{"formula": "AuCuIn", "sg": "F4̄3m", "case": "at the lattice parameters of AuAgIn", "xc": "PBE+SOC", "DOS near EF (about ±0.2 eV) [states/eV per atom]": 0.426, "average Fermi velocity [10⁵ m/s]": 9.982}
{"formula": "Cr3Si-type Mo₃Al", "case": "under an applied pressure of 6 GPa", "xc": "DFT-PBEsol", "DOS near EF (about ±0.2 eV) [states/eV per atom]": 0.398}
{"formula": "body-centered cubic sodium", "case": "(110)-plane biaxial strain: +1%", "xc": "DFT-PBE", "DOS near EF (about ±0.2 eV) [states/eV per atom]": 0.458, "average Fermi velocity [10⁵ m/s]": 10.72, "Drude plasma energy ħω_p averaged over directions [eV]": 6.008, "ρ × λ (directional average) [10⁻¹⁶ Ω m²]": 14.08, "experiment": "unstrained Na (Im-3m): plasma energy = 5.7 eV (by fitting optical data)"}
{"formula": "RuCu", "sg": "P6̄m2", "xc": "PBEsol+SOC", "DOS near EF (about ±0.2 eV) [states/eV per atom]": 1.205, "average Fermi velocity [10⁵ m/s]": 3.580}